PET-OMat-S (machine-learned potential) run on face-centered cubic iridium finished: atomic volume = 15 Å^3/atom; vs measured: volume = 14.15 Å³/atom (diffraction)
PET-OMat-S (machine-learned potential) run on RuSn2 in I4/mcm, uniaxial strain ∥ [100]: -2.4% finished: atomic volume = 20 Å^3/atom; vs measured: unstrained RuSn2 (I4/mcm): volume = 19.37 Å³/atom (diffraction)
PET-MAD-S 1.6 (machine-learned potential) run on Sr2CaGa2P4 in P1, uniaxial strain ∥ [100]: +0.5% finished: atomic volume = 24 Å^3/atom
DFT-PBEsol run on La4Sc4Ge4CN in Cmmm, uniaxial strain ∥ [100]: +1.6% finished: atomic volume = 22 Å^3/atom
DFT-r2SCAN run on K2HfRuO6 in Fm-3m finished: atomic volume = 13 Å^3/atom
MACE-MPA-0 (machine-learned potential) run on SnTe3 in P4/mmm finished: atomic volume = 33 Å^3/atom
PET-OMat-S (machine-learned potential) run on Co2Ge3 in C2/c finished: atomic volume = 15 Å^3/atom
DFT-r2SCAN run on RuNi3SiGe in P-6m2 finished: atomic volume = 12 Å^3/atom
DFT-r2SCAN run on La4N2O3 in C2/m, biaxial ε∥ = +1.6%, (001) plane finished: atomic volume = 20 Å^3/atom
DFT-PBEsol run on Sn5CdSe6 in C2/m finished: atomic volume = 26 Å^3/atom
DFT-r2SCAN run on Zr4In2AlGa in Cmmm finished: atomic volume = 21 Å^3/atom
DFT-PBEsol run on Ti3VN4 in Cmmm, -2.25% biaxial strain in the (001) plane finished: atomic volume = 9 Å^3/atom